Ca2Au2Cu3 in C2/m, +1.2% uniaxial strain along [001] by SevenNet-0 (machine-learned potential) -> ΔE vs. the undeformed cell 0.480 meV/atom, uniaxial stress (+ tensile, − compressive) 0.659 GPa
Hf4AuGeC2 in P-6m2, -3% biaxial strain in the (0001) plane by r2SCAN+SOC -> volume 15.4 Å³ per atom
PbFCl-type GdOCl by GAM -> volume 18.5 Å³ per atom
CsBrF6 in R-3m, No. 166, ε_[0001] = +3%, uniaxial by GGA-PBEsol -> volume 19.5 Å³ per atom; vs observed: unstrained CsBrF6 (R-3): volume 17.48 Å³/atom (diffraction)
CsNaMgPb in Ama2, No. 40 by GGA-PBEsol -> DOS within ~0.2 eV of EF 0.382 states/eV per atom
In5Te6 in C2/m, No. 12, under biaxial strain of -3% in the (010) plane by HSE06 -> volume 29.9 Å³ per atom
AlHfTaO6 in P42nm, on the lattice of AlGeTaO6 by TM -> hole effective mass (harmonic mean over directions) 1.841 m0
PdPb3 in Pmmn, No. 59 by PET-OMat-S (machine-learned potential) (remark: without LO-TO splitting) -> top zone-centre optical mode 126 cm⁻¹
LuNiAl2 in Cmcm, No. 63 by r²SCAN -> volume 16.8 Å³ per atom
LaGeNbO6 in P-31c, No. 163 by SevenNet-l3i5 (machine-learned potential) -> volume 13.6 Å³ per atom
V5Fe in Cmmm, No. 65 by GGA-PBEsol -> bulk elastic modulus 219 GPa
LaZrAgN in Cmcm, +1% biaxial strain in the (100) plane by r²SCAN -> DOS within ~0.2 eV of EF 0.514 states/eV per atom, ΔE vs. the undeformed cell 2.263 meV/atom, half-trace of the in-plane stress tensor (compression negative) 1.964 GPa
LaZrN2 in P4/mmm, No. 123 by rMS-RPBEl -> volume 15.2 Å³ per atom
GaAsS4 in I-4, No. 82, keeping the InAsS4 lattice by r²SCAN -> elastic stiffness coefficient c33 35.53 GPa, elastic stiffness coefficient c44 20.32 GPa, VRH Poisson's ratio 0.152, polycrystalline longitudinal elastic wave velocity vl 3.387 km s⁻¹, S-wave velocity of the polycrystalline material 2.170 km s⁻¹, Debye temperature derived from elastic moduli 238.5 K
YCoGa5 in P4/mmm, No. 123, under biaxial strain of +2.25% in the (001) plane by MACE-MPA-0 (machine-learned potential) -> ΔE vs. the undeformed cell 8.447 meV/atom, half-trace of the in-plane stress tensor (compression negative) 3.291 GPa
Mg2PN3 in Cmc21 by SCAN -> effective mass of electrons 0.40 m0
Cu2CdGeTe4 in I-42m, No. 121, under biaxial strain of +1.2% in the (001) plane by HSE06 -> calculated smallest valence-to-conduction band gap at the same k-point 0.676 eV, ΔE vs. the undeformed cell 1.577 meV/atom, half-trace of the in-plane stress tensor (compression negative) 0.738 GPa
Tl2MnSnTe4 in I-42m, No. 121, under biaxial strain of -1% in the (001) plane by HSE06 -> calculated E_gap 1.02 eV
FeRhAl2 in P4/mmm, on the lattice of FeCoAl2 by GGA-PBEsol -> magnetization M 0.08 Bohr magnetons per atom
Co4Al3Ni in Immm, No. 71 by PBEsol+DMFT -> maximum long-time d-shell magnetic moment in the paramagnetic phase 1.024 Bohr magnetons, largest instantaneous d-shell magnetic moment 1.645 Bohr magnetons, effective mass enhancement 2.807
NbSb in P213 by GGA-PBEsol -> volume 19.6 Å³ per atom
BiOF in R-3m, No. 166, +1.5% shear deformation between [1-100] and [0001] by r2SCAN+D3(BJ) -> calculated E_gap 3.46 eV; vs observed: unstrained BiOF (P4/nmm): band gap 3.64 eV
Cu3PSe4 in I-42m by r²SCAN -> calculated E_gap 0.30 eV; vs observed: Cu3PSe4 (Pmn21): band gap 1.35 eV (optical band gap)
dimorphite (As4S3) in Pnma, No. 62, under biaxial strain of +1% in the (001) plane by HSE06+D3 -> calculated smallest valence-to-conduction band gap at the same k-point 2.996 eV, ΔE vs. the undeformed cell 0.138 meV/atom, half-trace of the in-plane stress tensor (compression negative) 0.084 GPa